Simulation summary

Crystal & Symmetry & Case & measured & Theory & Remark & Result \\
\hline
barium aluminum oxide (BaAl$_4$O$_7$) & #15 & - & - & rigid-ion Morse (force field) & - & shear modulus (Hill average) 37.79 GPa; Young's modulus (Hill average) 99.55 GPa; Poisson's ratio (Hill average) 0.317; longitudinal speed of sound in a polycrystal 6.132 km/s; transverse speed of sound in a polycrystal 3.173 km/s; elastic Debye temperature 447.8 K \\
Hg8Se3Te5 & P3m1 & - & - & r²SCAN & - & volume 33.4 Å³ per atom \\
Mn$_2$SiGe & #4 & - & - & PBEsol & - & formation energy -0.36 eV per atom \\
C$_6$H$_8$O$_4$ & #1 & at 4 GPa & - & r2SCAN+D3(BJ) & doubtful & mean electron effective mass 2.36 electron masses \\
UGeO4 & I41/amd & - & - & HSE06 & doubtful & theoretical band gap 2.66 eV \\
TaHf$_4$Se$_5$Te$_5$ & #156 & - & - & PET-OMat-S (machine-learned potential) & doubtful: it includes the strain energy of another functional's geometry & formation energy -0.96 eV per atom \\
Zr4Pt4SnGeSi2 & Pm & - & - & HSE06 & - & shortest distance from Ge to its first shell of neighbours 2.657 Å; longest distance from Ge to its first shell of neighbours 2.708 Å \\
intermetallic V$_2$WMn$_2$ & #166 & - & - & LDA & - & density of states within about 0.2 eV of the Fermi level 1.031 states/eV per atom \\
Mn2As2O7 & C2/m & no spin & Mn2As2O7 (C2/m): volume 12.57 Å³/atom (295 K, diffraction) & PBEsol & - & volume 12.8 Å³ per atom \\
thallium lead bromide (TlPbBr$_3$) & #221 & - & - & TASK & - & theoretical band gap 2.82 eV \\
YAsO$_4$ & #14 & - & - & rSCAN & - & formation energy -2.45 eV per atom \\
indium mercury gallium fluoride (InHgGaF$_6$) & #149 & - & - & SOGGA11-X & - & theoretical band gap 3.68 eV \\
Cr3C2 & Cmcm & - & Cr3C2 (Pnma): formation enthalpy -0.177 eV/atom (298 K) & HSE06 & - & formation energy 0.55 eV per atom \\
zinc nitride (ZnN$_6$) & #5 & +0.8% biaxial strain in the (010) plane & - & HSE06 & - & theoretical band gap 5.12 eV \\
GaIn$_3$BSb$_5$ & #160 & -2% uniaxial strain along [0001] & - & r²SCAN & - & mean transverse strain 0.526 % \\
NbPd2 & Immm & +1.2% biaxial strain in the (001) plane & - & PBEsol & - & theoretical band gap 0.00 eV \\
CdSnO2 & I-42d & - & - & MACE-MPA-0 (machine-learned potential) & - & formation energy -1.11 eV per atom \\
intermetallic Ni$_2$AuCuSn$_4$ & #164 & - & - & HSE06 & - & density of states within about 0.2 eV of the Fermi level 0.289 states/eV per atom \\
RuCu3Al5 & I-4m2 & -1.2% uniaxial strain along [100] & - & PET-OMat-S (machine-learned potential) & - & energy relative to the unstrained cell 0.361 meV/atom; uniaxial stress, positive in tension -0.608 GPa \\
titanium chromium aluminum nitride (Ti$_4$CrAlN$_2$) & #187 & - & - & r²SCAN & - & theoretical band gap 0.00 eV \\
strontium scandium oxide (Sr$_2$Sc$_2$O$_5$) & #123 & -2% uniaxial strain along [100] & - & PBEsol & - & theoretical band gap 2.08 eV \\
LaScAl2O6 & P-3m1 & - & - & r²SCAN & - & theoretical band gap 4.22 eV \\
ZrHf$_2$S$_4$Te$_2$ & #164 & - & - & HSE06 & - & density of states within about 0.2 eV of the Fermi level 0.091 states/eV per atom \\
nickel gallium sulfide (Ni$_2$GaS$_4$) & #227 & - & - & MACE-MPA-0 (machine-learned potential) & without LO-TO splitting & highest zone-center phonon frequency 332 cm⁻¹ \\